Calculated properties

Task: estimate the PW91 result for MoHfCN [R3m].
Answer: mean density of states in a window of roughly ±0.2 eV centred on EF 0.398 states/eV per atom and mean Fermi speed 5.070 10⁵ m/s

Task: estimate the rigid-ion Morse (force field) result for Ba2ZrTiO6 [Fm-3m] (+2% biaxial strain in the (001) plane, other dimensions held).
Answer: E_strained − E_unstrained 12.18 meV/atom and average of the two in-plane principal stresses (tension taken as positive) 6.706 GPa

Q: What does revPBE give for rock-salt lithium chloride [Fm3̄m]?
A: The Voigt–Reuss–Hill shear modulus is 17.35 GPa, the polycrystalline Young's modulus (Hill) is 43.09 GPa, the c11 is 42.47 GPa, the c12 is 20.42 GPa and the c44 is 23.52 GPa.
Experiment gives it a shear modulus of 19.26 GPa (rock salt, 295 K, Hill average of single-crystal constants, ultrasonic pulse), a Young's modulus of 47.97 GPa (NaCl structure, polycrystal, 298 K, Voigt-Reuss-Hill average of single-crystal constants, from single-crystal elastic constants), a C11 of 49.4 GPa (rock-salt, single crystal, 298 K), a C12 of 23.1 GPa (single crystal, 300 K) and a C44 of 24.95 GPa (single crystal, 300 K).

Task: estimate the PBE+D3(BJ) result for copper(I) tetrabromoaluminate [C2/m].
Answer: ρ 4.648 g/cm^3, average nearest-neighbor distance ⟨dNN⟩ 2.522 angstrom, unit cell dimension a 12.45 angstrom, cell length b 3.686 angstrom, cell parameter along the c axis 6.494 angstrom and ∠(a, c) of the conventional cell 100.3 deg

Task: estimate the GGA-PBEsol result for a freestanding sheet of Mo₃TaSeTe₇ (remark: doubtful).
Answer: work function Φ 4.54 eV

Q: What does HSE give for cubic germanium telluride?
A: The calculated E_gap is 0.48 eV.
Experiment gives GeTe (amorphous) an optical gap of 0.5 eV (300 K, photon energy where absorption coefficient is 100 cm-1, optical absorption).

Task: estimate the rigid-ion Morse (force field) result for Sn₂ZnMgO₆ [R3] (+3% biaxial strain in the (11-20) plane, other dimensions held).
Answer: E_strained − E_unstrained 19.15 meV/atom and average of the two in-plane principal stresses (tension taken as positive) 8.157 GPa

Q: What does DFT-LDA give for Al₂O₂Se [I4/mmm]?
A: The E_f is -2.15 eV/atom.